Computed values

Crystal & Symmetry & Functional & Remark & Volume [Å³/atom] & measured \\
\hline
CdHgMgTe$_3$ (cadmium mercury magnesium telluride) & Imm2, no. 44 & MACE-MPA-0 (machine-learned potential) & - & 36.3 & - \\
TiVO$_4$ (titanium vanadium oxide) & P$\bar{4}$2$_1$m, no. 113 & PBEsol & - & 10.0 & - \\
Na$_2$NiF$_6$ (sodium nickel fluoride) & Fm$\bar{3}$m, no. 225 & PBE+U & - & 12.5 & - \\
TaGeSi & Cm, no. 8 & PBEsol & - & 15.1 & - \\
zinc-blende beryllium sulfide & - & PBE+D3 & - & 14.1 & - \\
CsPbBrCl$_2$ & P4/mmm, no. 123 & PET-OMat-S+D3(BJ) (machine-learned potential) & - & 38.1 & - \\
Al8AsP3Bi4 & R3m & PET-MAD-S 1.6 (machine-learned potential) & - & 26.3 & - \\
Ce$_4$IrRuFe$_2$Si$_4$ & I$\bar{4}$2m, no. 121 & SevenNet-l3i5 (machine-learned potential) & - & 19.2 & - \\
hexagonal perovskite rubidium nickel chloride & - & PBEsol & not the ground state & 23.8 & volume = 24.74 Å³/atom (diffraction) \\
cesium thallium iodide CsTlI2 & P-3m1 & SevenNet-l3i5 (machine-learned potential) & - & 51.5 & - \\
cubic sodium niobate & - & SevenNet-0 (machine-learned potential) & - & 12.9 & volume = 12.24 Å³/atom (diffraction) \\
Hf$_3$TaC$_4$ (hafnium tantalum carbide) & P$\bar{4}$3m, no. 215 & PET-MAD-S 1.6 (machine-learned potential) & - & 15.4 & - \\